Calculated properties

We ran r2SCAN on Ti5Si4 in #92 and found that its modulus of elasticity in shear is 102 GPa, its modulus of elasticity is 250 GPa, its Poisson's ratio σ is 0.22, its mass per unit volume is 4.30 g cm⁻³, its hydrostatic bulk modulus is 151 GPa and its A_U is 0.06. In experiments on it, the Young's modulus is 241 GPa (polycrystal, nanoindentation at 50 mN) and the density is 4.25 g/cm³ (tetragonal). We ran r²SCAN+rVV10 on Ba10As4O3 in #139 and found that its reflectance at a wavelength of 450 nm is 32 %, its reflectance at a wavelength of 550 nm is 28 %, its reflectance at a wavelength of 633 nm is 22 % and its reflectance at a wavelength of 650 nm is 21 %.